First-principles data

Cu$_2$CaGeTe$_4$ [I$\bar{4}$2m] | PET-OMat-S+D3(BJ) (machine-learned potential) (remark: without LO-TO splitting) | maximum zone-center phonon frequency (no LO-TO splitting): 233 1/cm
ZrNi5 [Cmmm], -0.8% uniaxial strain along [010] | HISS | calculated VBM–CBM gap: 0.00 eV [measured: unstrained ZrNi5 (AuBe5 type, F-43m): band gap 0 eV (a metal, no gap)]
CrCoNi$_3$ [Cm] | mBEEF (remark: doubtful: it includes the strain energy of another functional's geometry) | ΔE$_{mix}$ vs. I4/m CrCo$_4$ and I4/m CrNi$_4$: -4.845 meV per atom
Sc$_2$AlN$_3$ [I4/mmm] | QSGW | calculated VBM–CBM gap: 1.80 eV
TiSi$_4$C$_5$ [I$\bar{4}$] | HSEsol | calculated VBM–CBM gap: 2.64 eV
SrCaAsI [R3m] | PET-OMAD-S (machine-learned potential) | ΔE$_f$: -1.50 eV per atom
AuSbF$_6$ [R$\bar{3}$] | TASK | calculated minimum direct energy gap: 1.410 eV
Cs2AgIrCl6 [Fm-3m] | HSE12 | calculated minimum direct energy gap: 2.699 eV
ordered HgSe$_{0.75}$Te$_{0.25}$ [Cm] | MACE-MPA-0 (machine-learned potential) | ΔE$_f$: -0.20 eV per atom
CsPN$_2$ [Fd$\bar{3}$m] | PET-OMat-S (machine-learned potential) | minimum optical phonon frequency ω$_{min}$ at the Γ point (imaginary modes negative): 142.6 1/cm
NiPtAl$_2$ [Fm$\bar{3}$m] | PET-OMat-S (machine-learned potential) | minimum optical phonon frequency ω$_{min}$ at the Γ point (imaginary modes negative): 112.5 1/cm
LuLaC$_2$ [R$\bar{3}$m], on the lattice of LuLaO2 | r²SCAN | near-Fermi-level density of states (DOS, window half-width ≈ 0.2 eV): 1.241 states/eV per atom | Drude plasma energy ħω_p averaged over directions: 4.878 eV | ħω_p,ab: 4.751 eV | intraband plasma frequency ω$_p$ (E ∥ c): 5.124 eV | product of resistivity and electron mean free path, averaged over directions: 7.500 10⁻¹⁶ Ω m² | resistivity–mean free path product in the basal plane: 8.094 10⁻¹⁶ Ω m²
MnS$_2$ [R$\bar{3}$m] | r²SCAN+rVV10 (remark: without LO-TO splitting) | maximum zone-center phonon frequency (no LO-TO splitting): 386 1/cm [measured: MnS2 (pyrite, Pa-3): highest zone-centre phonon 480 cm⁻¹ (powder, Raman scattering in diamond anvil cell)]
CuPtSb [F$\bar{4}$3m] | mBEEF | ΔE$_f$: -0.38 eV per atom
Cs$_2$SnBrI$_3$ [Immm] | LDA (remark: without LO-TO splitting) | maximum zone-center phonon frequency (no LO-TO splitting): 123 1/cm
NiAsTe [P3m1] | RPA@r²SCAN (remark: doubtful: it includes the strain energy of another functional's geometry) | ΔE$_f$: -0.11 eV per atom
CsRbAuBi [Ama2] | GAM | average electron effective mass: 0.18 m_0
TaSn [I4/mmm], on the lattice of VSn | rev-vdW-DF2 | near-Fermi-level density of states (DOS, window half-width ≈ 0.2 eV): 0.809 states/eV per atom | mean Fermi velocity ⟨v$_F$⟩: 4.037 10⁵ m/s
V$_3$Cu$_2$ [I4/mmm] | vdW-DF3-opt1 | near-Fermi-level density of states (DOS, window half-width ≈ 0.2 eV): 0.735 states/eV per atom
ordered CsPbICl$_{1.5}$Br$_{0.5}$ [Amm2] | r²SCAN | calculated density: 4.620 g/cc | mean nearest-neighbour (NN) spacing: 3.129 Å | cell parameter a: 6.383 Å | cell parameter along the b axis: 11.39 Å | lattice constant c: 11.08 Å | average distance d$_{avg}$ from Cl to the 2 nearest atoms: 2.879 Å
Ta$_2$PtCu$_3$ [R$\bar{3}$m] | HSE (remark: without LO-TO splitting) | maximum zone-center phonon frequency (no LO-TO splitting): 344 1/cm
PtNiGeSi [Pmm2], at 2.5 GPa | HSE | minimum optical phonon frequency ω$_{min}$ at the Γ point (imaginary modes negative): 129.5 1/cm
Ru$_2$W$_2$CN [I$\bar{4}$m2] | SevenNet-l3i5 (machine-learned potential) | minimum optical phonon frequency ω$_{min}$ at the Γ point (imaginary modes negative): -301.1 1/cm
Li$_2$SrS$_2$ [P$\bar{3}$m1] | mBEEF | mean atomic volume: 20.3 A^3/atom
wurtzite GaN, +3% biaxial strain in the (10-10) plane | r²SCAN | calculated minimum direct energy gap: 1.827 eV [measured: unstrained GaN (wurtzite, P63mc): band gap 3.4 eV (optical)]
MgSiF$_6$ [Fm$\bar{3}$m] | r²SCAN | ΔE$_f$: -3.55 eV per atom
WTlOI$_4$ [C2/m] | HISS | near-Fermi-level density of states (DOS, window half-width ≈ 0.4 eV): 0.310 states/eV per atom
PdIrGe [P4/nmm] | GGA-PBEsol | near-Fermi-level density of states (DOS, window half-width ≈ 0.2 eV): 0.688 states/eV per atom | elastic modulus C$_{11}$: 245.7 GPa | elastic modulus C$_{12}$: 144.1 GPa | elastic modulus C$_{13}$: 170.7 GPa | elastic modulus C$_{33}$: 289.9 GPa | elastic modulus C$_{44}$: -6.40 GPa
RhPt$_3$ [P4/mmm] | r²SCAN (remark: doubtful) | near-Fermi-level density of states (DOS, window half-width ≈ 0.2 eV): 1.771 states/eV per atom
MgBe$_2$SeS$_2$ [Cc], +1.2% uniaxial strain along [001] | CHGNet 0.3.0+D3(BJ) (machine-learned potential) | minimum optical phonon frequency ω$_{min}$ at the Γ point (imaginary modes negative): 87.73 1/cm
BaMnGe [P4/nmm], -3% biaxial strain in the (100) plane, other dimensions held | r²SCAN | magnetization M: 1.34 Bohr magnetons per atom
RbAg$_3$Te$_2$ [P$\bar{3}$m1] | r²SCAN+D4 | mean atomic volume: 35.3 A^3/atom [measured: RbAg3Te2 (C2/m): volume 28.47 Å³/atom (diffraction)]